PBEsol predicts that β-TiCu4 has a volume of 12.2 A^3/atom.

PBEsol gives Na3Ca2TaO6 (No. 70) a volume of 12.6 A^3/atom. Measurements on it find a volume of 12.81 Å³/atom (298 K, diffraction).

HSE06 gives Ba3La4O9 (R3) a volume of 19.6 A^3/atom.

rVV10 predicts that WSTe (R3m) has a volume of 22.5 A^3/atom.

MEAM (force field) predicts that Mn3Co5Ni2 (No. 123) (remark: not the ground state) has a volume of 11.4 A^3/atom.

MACE-MPA-0 (machine-learned potential) predicts that Sc4Ru3Fe (No. 139) has a volume of 16.5 A^3/atom.

SevenNet-l3i5 (machine-learned potential) predicts that lead sesquioxide (Pb2O3) (No. 62) has a volume of 15.8 A^3/atom. In experiments on Pb2O3 (P21/c), the volume is 15.28 Å³/atom (diffraction).

PBEsol predicts that Sn2Mg2S3Te (P4mm) has a volume of 24.4 A^3/atom.

PET-OMAD-S (machine-learned potential) gives potassium tin tribromide (KSnBr3) (No. 63) a volume of 32.9 A^3/atom.

r2SCAN predicts that Sr2AgCuAs2 (Amm2) has a volume of 23.8 A^3/atom.

MACE-MPA-0 (machine-learned potential) gives TiCoAl5 (No. 123) a volume of 15.2 A^3/atom.

r2SCAN predicts that Ta2CrCo (No. 123) has a volume of 14.3 A^3/atom.

MACE-MPA-0 (machine-learned potential) gives Pt2Co3NiCu6 (No. 8) a volume of 12.4 A^3/atom.

r2SCAN+D4 gives LaAu4AgGa2 (No. 166) a volume of 19.8 A^3/atom.

SevenNet-l3i5 (machine-learned potential) gives CuSn2GaO4 (No. 12) a volume of 15.1 A^3/atom.

MACE-MPA-0 (machine-learned potential) predicts that Pt2NiAg (P4/mmm) has a volume of 14.9 A^3/atom.

PBEsol gives Sr3Pd3GaSn2 (No. 38) a volume of 23.0 A^3/atom.

r2SCAN predicts that Ti2Ta2Pt4Al5Cu3 (No. 42) has a volume of 14.8 A^3/atom.

r2SCAN predicts that marcasite-type ruthenium diphosphide has a volume of 14.6 A^3/atom. When it is measured, the volume is 14.42 Å³/atom (diffraction).

LDA predicts that InSbS2 (Cm) has a volume of 23.9 A^3/atom.

PBEsol predicts that ZrTiAs2 (P-3m1) has a volume of 18.3 A^3/atom.

PBEsol gives Cd3Zn3Te2S2Se2 (Cm) a volume of 25.8 A^3/atom.

MACE-MPA-0 (machine-learned potential) gives AlInBi4Se8 (No. 10) a volume of 28.1 A^3/atom.

PBEsol gives YGa3 (No. 221) a volume of 18.6 A^3/atom.

PET-MAD-S 1.6 (machine-learned potential) gives MgCuAgI4 (I-4) a volume of 35.1 A^3/atom.

r2SCAN+D3(BJ)-ATM gives Na2CdTiO4 (No. 82) a volume of 14.8 A^3/atom.

PBEsol predicts that UCoP2 (No. 129) has a volume of 15.1 A^3/atom.

PBEsol gives RbCO (No. 69) a volume of 18.1 A^3/atom.

r2SCAN predicts that NbMo3 (Immm) has a volume of 16.1 A^3/atom.

MS2 predicts that Nb4Co3IrPb4 (P-43m) has a volume of 18.6 A^3/atom.

MACE-MPA-0 (machine-learned potential) predicts that TiPdAl (No. 194) has a volume of 15.4 A^3/atom.

PBEsol predicts that Cd2Ga8Sb8TeS (No. 6) has a volume of 28.7 A^3/atom.